Task: estimate the RPBE result for the Pd2Cu10AgAu11 (001) surface (P4mm) (slab: large).
Answer: RPBE-calculated oxygen adsorption energy ΔE_O* 2.68 eV, RPBE adsorption energy of OOH 4.33 eV and RPBE ΔΔE_ads (O − OOH) -1.64 eV

Task: estimate the r2SCAN+U result for NiMnO2 (R-3m).
Answer: volume 10.0 Å³ per atom

Task: estimate the r2SCAN with independent particles and HSE06's gap, at long wavelengths result for CaAl2ThO6 (Pmn21) (gap: HSE06, wavelength: 193, thickness: 500).
Answer: index of refraction n(λ → ∞) at the independent-particle level 1.92 and zero-frequency birefringence at the independent-particle level 0.007

Q: What does r²SCAN give for the Pd5B2 (311) surface (C2/c)?
A: The surface energy is 1.63 J m⁻².

Q: What does r²SCAN give for hexagonal lanthanum oxide (P-3m1)?
A: The theoretical density is 6.58 g/cm3, the decomposition energy ΔEd (compound minus competing phases) is -446 meV atom⁻¹ and the crystal binding energy relative to isolated atoms is 6.96 eV atom⁻¹.
Measurements on La2O3 (P-3m1) find a density of 6.51 g/cm³ (approximate) and a cohesive energy of 7.03 eV per atom (with the zero-point motion left in, extrapolated to 0 K, from enthalpies of formation and atomisation).

Q: What does r²SCAN give for TbTc2 (P63/mmc)?
A: The volume is 18.3 Å³ per atom.

Task: estimate the r²SCAN result for Y4Hf5N10 (P2/m).
Answer: volume 13.6 Å³ per atom

Task: estimate the r2SCAN+rVV10 result for CdAs2O6 (P-31m) (gap: G0W0, wavelength: 589, thickness: 500).
Answer: calculated Kane energy at the minimum direct band gap 0.86 eV